First-principles data

KH2OBrCl2 (Pc) by MS2 (remark: doubtful: it includes the strain energy of another functional's geometry) → formation energy from the elements -1.07 eV per atom
Ti2NbN3 (P-3m1) by DFT (PBEsol) → formation energy from the elements -1.72 eV per atom
BN (Fmm2), ultrathin sheet, 1 layer by DFT (LDA) (remark: doubtful: it includes the strain energy of another functional's geometry) → formation energy from the elements -1.48 eV per atom
CsKRb2Zr2F12 (P3m1) by DFT (r2SCAN) → formation energy from the elements -3.69 eV per atom
Y4Ni3PtSb4 (P-43m) by DFT (PBE) → formation energy from the elements -0.97 eV per atom
TiPtSi2 (Pmn21) by DFT (PBEsol) → formation energy from the elements -0.65 eV per atom
Mg7CdS4Te2Se2 (Pm) by DFT (PBEsol) → formation energy from the elements -1.10 eV per atom
FeGa3 (P42/mnm) by MACE-MPA-0 (machine-learned potential) → formation energy from the elements -0.22 eV per atom [experiment: formation enthalpy = -99.2 kJ/mol (powder, 298 K, direct synthesis calorimetry)]
Zn6SSe5 (Cm) by PET-OMAD-S (machine-learned potential) → formation energy from the elements -0.70 eV per atom
HfZrSe2Te2 (C2/m) by DFT (PBE) (remark: doubtful: it includes the strain energy of another functional's geometry) → formation energy from the elements -1.09 eV per atom
ordered W0.5Mo0.5Te2 (Pmn21) by PBE+D3(BJ) → formation energy from the elements -0.18 eV per atom
Ta2Nb2As3P (P1) by LAK (remark: doubtful: it includes the strain energy of another functional's geometry) → formation energy from the elements -0.69 eV per atom
chalcopyrite CdSnP2 (I-42d) by PET-MAD-S 1.6 (machine-learned potential) → formation energy from the elements -0.18 eV per atom [experiment: formation enthalpy = -89.8 kJ/mol]
Ge2Sb2Se5 (P-3m1) by r2SCAN+rVV10 → formation energy from the elements -0.23 eV per atom
Na3Ag2Cl5 (C2/m) by SevenNet-l3i5+D3(BJ) (machine-learned potential) → formation energy from the elements -1.37 eV per atom
herzenbergite (SnS) by optB88-vdW (remark: doubtful: it includes the strain energy of another functional's geometry) → formation energy from the elements -0.63 eV per atom [experiment: formation enthalpy = -100 kJ/mol (298 K)]
Cu3TaSeS3 (R3m) by rSCAN (remark: doubtful: it includes the strain energy of another functional's geometry) → formation energy from the elements -0.71 eV per atom
In3Ga2P3As2 (R3m) by MACE-MPA-0 (machine-learned potential) → formation energy from the elements -0.26 eV per atom
InAl3O6 (Cm) by DFT (PBEsol) → formation energy from the elements -2.69 eV per atom
monoclinic As2Se3 (P21/c), sheet, 1 layer by r2SCAN+rVV10 (remark: doubtful: it includes the strain energy of another functional's geometry) → formation energy from the elements -0.03 eV per atom
GaVC2 (R3m) by DFT (PBEsol) (remark: doubtful) → formation energy from the elements 0.47 eV per atom
6R-CaSi2 (R-3m) by DFT (PBE) → formation energy from the elements -0.39 eV per atom [experiment: formation enthalpy = -151 kJ/mol, or -0.522 eV/atom (C12, 298 K)]
Ag2CuNiIn8 (P422) by DFT (PBE) → formation energy from the elements 0.00 eV per atom
Y2PtPdBi2 (R3m) by PET-MAD-S 1.6 (machine-learned potential) → formation energy from the elements -1.13 eV per atom
AlInBPAs2 (C2221) by PBE+D3(BJ) (remark: doubtful: it includes the strain energy of another functional's geometry) → formation energy from the elements -0.02 eV per atom
ordered FeTe1.5Se0.5 (Pm) by PET-OMat-S (machine-learned potential) → formation energy from the elements -0.20 eV per atom
ZnIn2Te3Se (Cm) by DFT (PBEsol) → formation energy from the elements -0.37 eV per atom
Mg5Cd2Se7 (Immm) by DFT (r2SCAN) → formation energy from the elements -1.21 eV per atom
Ru2GeSi (P21) by PET-OMat-S (machine-learned potential) → formation energy from the elements -0.42 eV per atom
TiFeCl6 (R3) by MACE-MPA-0 (machine-learned potential) (remark: doubtful: it includes the strain energy of another functional's geometry) → formation energy from the elements -1.34 eV per atom
Cs2Au2I5Br (Fmm2) by DFT (PBEsol) (remark: doubtful) → formation energy from the elements -1.03 eV per atom
NiZnGa4 (C2/m) by DFT (PBEsol) → formation energy from the elements -0.17 eV per atom